{"compound": "cubic BaZrO3", "space_group": "Pm-3m", "method": "DFT-HSE06", "atomic volume [Å3/atom]": 15, "observed": "volume = 14.73 Å³/atom (diffraction)"}